First-principles data

DFT-PBEsol predicts that Ta5Cr (space group C2/m) has a mean atomic volume of 16.6 Å³/atom.

DFT-HSE06 predicts that Ge3C (space group R-3m) (+2.4% biaxial strain in the (0001) plane) has a mean atomic volume of 17.9 Å³/atom.

mBEEF predicts that Ba3OS2 (space group P-3m1) (uniaxial strain ∥ [1-100]: +0.8%) has a mean atomic volume of 29.1 Å³/atom.

DFT-PBEsol gives defect stannite ZnIn2Se4 (space group I-42m) a mean atomic volume of 26.6 Å³/atom. Measurements on ZnIn2Se4 (I-4) find a volume of 26.60 Å³/atom (diffraction).

DFT-PBEsol predicts that Rb2TeO3 (space group P321) ((0001) plane strained biaxially by -1.5%) has a mean atomic volume of 22.2 Å³/atom. As measured, unstrained Rb2TeO3 (C2/m) has a volume of 22.73 Å³/atom (diffraction).

SevenNet-l3i5+D3(BJ) (machine-learned potential) gives PbCl4 (space group I-42m) a mean atomic volume of 31.5 Å³/atom. Measurements on PbCl4 (C2/c) find a volume of 30.40 Å³/atom (150 K, diffraction).

TM gives LaSbO4 (space group C2/c) a mean atomic volume of 13.9 Å³/atom.

DFT-PBEsol gives TaVSi2SbP (space group P4mm) a mean atomic volume of 15.5 Å³/atom.

PET-MAD-S 1.6 (machine-learned potential) gives In2PtAg (space group P4/mmm) (remark: doubtful: it relaxed to a cell whose proportions differ from the given one's by over 8%) a mean atomic volume of 18.8 Å³/atom.

DFT-HSE06 gives MgScCu4 (space group F-43m) a mean atomic volume of 14.8 Å³/atom.

PET-OMat-S (machine-learned potential) predicts that Ga7NAs6 (space group R3) has a mean atomic volume of 21.5 Å³/atom.

DFT (LDA) gives Co2PdSi2 (space group P4/mbm) a mean atomic volume of 11.3 Å³/atom.

DFT-PBEsol gives MgHg2STe2 (space group P3m1) a mean atomic volume of 30.5 Å³/atom.

AM05 predicts that ReMo2Mn (space group F-43m) (remark: not the ground state) has a mean atomic volume of 14.2 Å³/atom.

r²SCAN+D3(BJ) gives NbS2F2 (space group P-1) (external pressure of 2 GPa) a mean atomic volume of 15.7 Å³/atom.

SCAN predicts that IrNiCuAl (space group F-43m) has a mean atomic volume of 12.1 Å³/atom.

SevenNet-0+D3(BJ) (machine-learned potential) gives ZrS2 (space group Cmc2_1) a mean atomic volume of 21.7 Å³/atom.

PET-OMat-S (machine-learned potential) gives La4PAsSb2 (space group P2/m) (uniaxial strain ∥ [001]: -0.5%) a mean atomic volume of 31.6 Å³/atom.

PET-OMat-S (machine-learned potential) gives NbWMo2Si8 (space group P4/mmm) a mean atomic volume of 13.9 Å³/atom.

rVV10 gives Sn3TeSe5 (space group R3) a mean atomic volume of 28.1 Å³/atom.

HISS gives Mg3PtAu2 (space group P4/mmm) a mean atomic volume of 16.9 Å³/atom.

DFT-HSE06 gives BaMnSO (space group P21/m) (+2% biaxial strain in the (010) plane) a mean atomic volume of 21.1 Å³/atom.

DFT-r2SCAN predicts that Al2S3 (space group C2/m) has a mean atomic volume of 18.0 Å³/atom.

DFT-PBEsol predicts that InGa3P3As (space group Amm2) (+0.5% uniaxial strain along [001]) has a mean atomic volume of 22.0 Å³/atom.